formula	symmetry	case	method	remark	calculated band gap [eV]	experiment
stannous bromide (SnBr2)	P-3m1, trigonal	2D form, N = 4 layers	rev-vdW-DF2	-	1.9	bulk SnBr2 (Pnma): band gap 3.4 eV (powder, 300 K, diffuse reflectance)
Co2Zn2Ga(100)	P4/mbm, tetragonal	slab thickness = 5.9 Å	AM05	-	0.0	-
MgCdZn2Se4	Cm	-	GW (G₀W₀@PBEsol)	-	1.9	-
CaAuZn3(110)	Cmcm, orthorhombic	slab thickness = 15.3 Å	HSE06	-	0.0	-
TeS2	C2	-	sX-LDA	doubtful: the step to a band edge, which was taken from another method's bands, may not hold here	1.7	-
TiCuSn4(101)	P4/mcc, tetragonal	slab thickness = 8.4 Å	HSE06	-	0.0	-
YCuO3(010)	Pbcm, orthorhombic	slab thickness = 6.1 Å	HSE06	-	2.0	-
RuCoCu	-	(10-10) film, about 9 Å thick, with Pt for the outermost Cu	HSE06	-	0.0	-
Mn5Rh	P-62m, hexagonal	-	PBEsol	-	0.0	-
Cr4AlGeC2	P-6m2	-	PBEsol+DMFT	-	0.0	-
Au2Al	-	film with its surfaces parallel to the (110) planes, film thickness ~8 Å	HSE06	-	0.0	-
diindium tritelluride (In2Te3)	C2/m, monoclinic	-	HISS	-	1.6	In2Te3 (sphalerite, high-temperature, F-43m): band gap 1.0 eV (298 K, approximate)
MgCd2HgTe4	P3m1	-	HSE06	-	1.1	-
YbPb(110)	P4/mmm, tetragonal	slab thickness = 5.0 Å	PBEsol	-	0.0	-
VW3Cr4(110)	P4/mmm, tetragonal	slab thickness = 10.5 Å	r2SCAN	-	0.0	-
ErHCl	R-3m, rhombohedral	2D form, N = 2 layers	rVV10	-	0.0	-
Pt8Ge	I4/mmm	(110) surface, 11.7 Å film	HSE06	-	0.0	-
ordered InAs0.2Sb0.8(100)	I-4, tetragonal	slab thickness = 15.2 Å	HSE06	-	1.1	-
Co2NiRu5Ge2Si6	P1, triclinic	-	HISS	doubtful	0.6	-
Cr2Rh3(001)	I4/mmm, tetragonal	slab thickness = 9.1 Å	r2SCAN	-	0.0	-
Cs3Au2Br(110)	P4/mmm, tetragonal	slab thickness = 11.9 Å	HSE06	-	2.4	-
Sc2In2GaN5	Immm	-	r2SCAN	-	1.4	-
Ag7Al(100)	I4/mmm, tetragonal	slab thickness = 8.1 Å	r2SCAN	-	0.0	-
strontium orthosilicate (Sr2SiO4)	Fddd, orthorhombic	-	HSE06	-	5.7	-
Sc2CoIn(110)	P4/mmm, tetragonal	slab thickness = 6.7 Å	PBEsol+DMFT	-	0.0	-
Mn2AlCoC4	C2, monoclinic	-	HSE06	-	0.0	-
V5W4Ru	P4/mmm, tetragonal	-	r2SCAN+D3(BJ)-ATM	-	0.0	-
BaHOBr	Pnma, orthorhombic	-	LDA	-	4.0	-
Sc4RuPd3	P4/mmm	(110) surface, 9.1 Å film	HISS	-	0.0	-
ordered Cd0.25Hg0.5Zn0.25S	P3m1, trigonal	-	HSE06	-	1.1	-
Sc4Bi2O	I4/mmm	(100) surface, 4.3 Å film	r2SCAN	-	0.0	-
Ni4ZnAl3(110)	P4/mmm, tetragonal	slab thickness = 8.1 Å	HSE06	-	0.0	-